Simulation summary

[HSE06] CsAgBr2 [P4/nmm]: V/N = 37 Å^3/atom [expt.: CsAgBr2 (Cmcm): volume 33.86 Å³/atom (diffraction)]
[LDA] TiRe2S3Se3 [Cm]: V/N = 18 Å^3/atom
[rigid-ion Morse (force field)] ilmenite-type MgGeO3 [R-3]: V/N = 10 Å^3/atom [expt.: volume 9.67 Å³/atom (diffraction)]
[PET-OMAD-S (machine-learned potential)] W3Nb3Pt2 [P-4m2]: V/N = 16 Å^3/atom
[HSE06] ordered Na0.25Li0.75TiIrSn [P-43m]: V/N = 16 Å^3/atom
[PBEsol] ThCrS3 [Pnma] (remark: not the ground state): V/N = 18 Å^3/atom
[MACE-MPA-0 (machine-learned potential)] Ru2CuAl [P4/mmm]: V/N = 13 Å^3/atom
[r2SCAN+D3(BJ)-ATM+SOC] RbGaF3 [P-1]: V/N = 19 Å^3/atom